Simulation summary

Within r²SCAN, In₂B₃P₃As₂ (space group R3m) is found to have a V/N of 17.5 Å^3/atom.
Within HSE12s, SnSrBaGe (space group Amm2) is found to have a V/N of 34.4 Å^3/atom.
SrCaSn2N4 (space group P4mm) was studied in LDA, where its V/N equals 15.6 Å^3/atom.
Within HSE06, Ag2CdVTe4 (space group I-42m) (-1.5% uniaxial strain along [001]) is found to have a V/N of 32.3 Å^3/atom.
Within HISS, Bi₄In₄HgSe (space group R3m) is found to have a V/N of 35.9 Å^3/atom.
Pb₂CdS₃ (space group Immm) (-0.8% biaxial strain in the (001) plane) was studied in PBEsol, where its V/N equals 23.5 Å^3/atom.
When NiSi (Pnma) is measured, the volume is 12.15 Å³/atom (diffraction). Within AM05, ε-FeSi-type nickel monosilicide is found to have a V/N of 11.1 Å^3/atom.
AuYS₂ (space group C2/m) was studied in r²SCAN, where its V/N equals 26.7 Å^3/atom.
Within LDA, Ga₂SiS (space group I4̄2d) (-1% uniaxial strain along [100]) is found to have a V/N of 20.7 Å^3/atom.
Within r²SCAN, TlMgRbF₄ (space group I4mm) (+2.4% biaxial strain in the (001) plane) is found to have a V/N of 16.8 Å^3/atom.
Sn₂CuNiCo (space group P3m1) (+1% biaxial strain in the (11-20) plane) was studied in r²SCAN, where its V/N equals 15.7 Å^3/atom.
Within PBEsol, BiAuOTe (space group Cmme) (at 3 GPa) is found to have a V/N of 20.5 Å^3/atom.
Within r2SCAN+rVV10, Mo₂Zr₂C₃ (space group R3̄m) is found to have a V/N of 12.7 Å^3/atom.
CoMn7 (space group Fm-3m) was studied in PET-OMat-S (machine-learned potential), where its V/N equals 11.1 Å^3/atom.
Li2GeMoN4 (space group I-4) was studied in SOGGA, where its V/N equals 11.7 Å^3/atom.
Within vdW-DF2, SrWS4 (space group I41/a) is found to have a V/N of 28.2 Å^3/atom.
divanadium hydride (space group C222) was studied in PET-OMAD-S (machine-learned potential), where its V/N equals 9.5 Å^3/atom.
RhLuH₆ (space group R3̄m) was studied in SevenNet-0 (machine-learned potential), where its V/N equals 8.6 Å^3/atom.
Y3Ru2In (space group P4/mmm) (-2% biaxial strain in the (110) plane) was studied in HSE06, where its V/N equals 21.3 Å^3/atom.
SnS2 (space group Fd-3m) was studied in r²SCAN, where its V/N equals 23.7 Å^3/atom.
ScBSe₃ (space group R3̄c) was studied in PBEsol, where its V/N equals 21.8 Å^3/atom.
Experimentally, unstrained AgInO2 (R-3m) has a volume of 14.63 Å³/atom (diffraction). delafossite silver indium oxide (space group R3̄m) (-2% uniaxial strain along [11-20]) was studied in PET-OMat-S+D3(BJ) (machine-learned potential), where its V/N equals 14.8 Å^3/atom.
When unstrained SiC (R3m) is measured, the volume is 10.33 Å³/atom (diffraction). Within GFN1-xTB (tight binding), 4H-carborundum (space group P6₃mc) (+0.8% uniaxial strain along [11-20]) is found to have a V/N of 11.3 Å^3/atom.
InPd₃ (space group Pm3̄m) (+0.75% biaxial strain in the (111) plane) was studied in PBEsol, where its V/N equals 15.8 Å^3/atom.
manganese aluminum (space group Pm3̄m) (+0.8% biaxial strain in the (110) plane) was studied in HSE06, where its V/N equals 15.1 Å^3/atom.
TiHf₂CN (space group R3m) was studied in PET-MAD-S 1.6 (machine-learned potential), where its V/N equals 13.4 Å^3/atom.
In experiments on TiC (Fm-3m), the volume is 10.13 Å³/atom (diffraction). TiC (space group P-6m2) was studied in PET-OMat-S (machine-learned potential), where its V/N equals 10.8 Å^3/atom.
Within r²SCAN, ordered CoSi₀.₇₅Ge₁.₂₅ (space group P4̄3m) is found to have a V/N of 13.8 Å^3/atom.
Within r2SCAN+rVV10, CdRh₅ (space group P4/mmm) is found to have a V/N of 14.4 Å^3/atom.
Measurements on unstrained CoB (Pnma) find a volume of 7.86 Å³/atom (diffraction). Within r2SCAN+rVV10, cobalt monoboride (space group Pnma) (+1.5% biaxial strain in the (010) plane) is found to have a V/N of 7.6 Å^3/atom.
Rh₂CuTi₃ (space group P4/mmm) was studied in r²SCAN, where its V/N equals 14.6 Å^3/atom.
Within r²SCAN, RuNiZnCa₂ (space group Cm) is found to have a V/N of 19.8 Å^3/atom.